First-principles data

Within r2SCAN+D3(BJ), triclinic C$_{16}$H$_{4}$I$_{4}$N$_{4}$ (space group #2) is found to have an E$_{f}$ of 0.18 eV atom⁻¹.

tetragonal intermetallic Ta$_{2}$In$_{3}$ (space group #83) was studied in r2SCAN, where its E$_{f}$ equals 0.21 eV atom⁻¹.

Within HISS, hexagonal intermetallic ZrRhGa (space group #189) is found to have a density of electronic states g(E) within roughly 0.2 eV on either side of the Fermi level of 0.205 states/eV per atom.

Ca3LaRh4Sn8 (space group Cm) (at 3 GPa) was studied in r2SCAN, where its density of electronic states g(E) within roughly 0.4 eV on either side of the Fermi level equals 0.362 states/eV per atom.

Within r2SCAN, cubic lead tin sulfide Pb$_{7}$SnS$_{8}$ (space group #225) is found to have a bulk modulus B$_{0}$ of 58 GPa.

monoclinic intermetallic YIrIn (space group #12) was studied in r2SCAN, where its E$_{f}$ equals -0.70 eV atom⁻¹.

Within r2SCAN, ScBi3Ru2O9 (space group C2/m) (at 5 GPa) is found to have an average volume per atom of 12.7 Å^3/atom.

cubic intermetallic NbMoRuIr (space group #216) was studied in PET-OMat-S (machine-learned potential), where its E$_{f}$ equals 0.08 eV atom⁻¹.

Within SevenNet-l3i5 (machine-learned potential), trigonal tin tantalum vanadium sulfide SnTaVS$_{6}$ (space group #162) (remark: not the ground state; doubtful: it includes the strain energy of another functional's geometry) is found to have an E$_{f}$ of -0.68 eV atom⁻¹.

hexagonal rubidium lead phosphide RbPbP (space group #186) was studied in PBEsol, where its electron effective mass m* equals 0.26 m_e.

tetragonal intermetallic GdCoPb$_{5}$ (space group #123) (biaxially strained by +1% in the (001) plane) was studied in HSE06, where its magnetization M equals 1.28 μ_B/atom.

MnTiF6 (space group Fm-3m) was studied in MACE-MPA-0 (machine-learned potential), where its G$_{H}$ equals 26.45 GPa, its aggregate Young's modulus Y (VRH) equals 72.18 GPa, its elastic tensor component C$_{11}$ equals 174.8 GPa, its elastic tensor component C$_{12}$ equals 45.69 GPa, its elastic tensor component C$_{44}$ equals 13.09 GPa and its Hill-averaged Poisson ratio equals 0.364.

Within PET-MAD-S 1.6 (machine-learned potential), tetragonal MgHF (space group #109) is found to have an energy per atom referenced to the Pmn21 atomic arrangement of -7.311 meV atom⁻¹.

Within r2SCAN, Pb3SiC (space group Ima2) is found to have a density of electronic states g(E) within roughly 0.2 eV on either side of the Fermi level of 0.278 states/eV per atom.

tetragonal intermetallic LaLiIn$_{5}$ (space group #123) was studied in HSE06, where its bulk modulus B$_{0}$ equals 46 GPa.

rhombohedral Cs$_{4}$BeAsP (space group #160) was studied in WC, where its electron effective mass m* equals 0.30 m_e.

tetragonal magnesium difluoride (biaxially strained by -1% in the (001) plane) was studied in GW (G0W0 from PBE), where its calculated E$_{g}$^dir equals 11.61 eV. When unstrained MgF2 (P42/mnm) is measured, the band gap is 12.0 eV.

Within HSE06, monoclinic lanthanum yttrium indium selenide LaY$_{2}$In$_{3}$Se$_{6}$ (space group #12) (C2/m ordered phase, 67% dissimilar pairs) is found to have an average volume per atom of 29.7 Å^3/atom.

tetragonal intermetallic VCo$_{2}$Ga (space group #123) (P4/mmm ordered phase, 67% dissimilar pairs) was studied in PET-OMat-S (machine-learned potential), where its average volume per atom equals 12.0 Å^3/atom. When VCo2Ga (Fm-3m) is measured, the volume is 12.08 Å³/atom (diffraction).

Within PET-OMat-S (machine-learned potential), tetragonal nickel aluminum telluride Ni$_{6}$AlTe$_{2}$ (space group #107) (uniaxial strain ε = +1.5% along [001]) is found to have an energy relative to the unstrained structure of 0.733 meV atom⁻¹ and a uniaxial stress (+ tensile, − compressive) of 1.114 GPa.

Within r2SCAN-L, hexagonal intermetallic IrCo$_{5}$ (space group #189) is found to have a density of electronic states g(E) within roughly 0.2 eV on either side of the Fermi level of 0.939 states/eV per atom, a spin polarisation near the Fermi level of -37.73 % and a maximum site-projected spin moment of 1.747 μ_B.

Within HSE06, orthorhombic silver indium bromide Ag$_{2}$InBr$_{5}$ (space group #63) is found to have a calculated E$_{g}$ of 1.70 eV.

Within PET-MAD-S 1.6+D3(BJ) (machine-learned potential), tetragonal silver cadmium aluminum sulfide AgCd$_{2}$AlS$_{4}$ (space group #121) is found to have a wavenumber of the lowest-lying optical phonon at the Brillouin zone centre (negative if imaginary) of 43.66 cm^-1.

rhombohedral intermetallic SrMgCu$_{4}$Sn$_{2}$ (space group #166) was studied in r2SCAN, where its average volume per atom equals 19.1 Å^3/atom.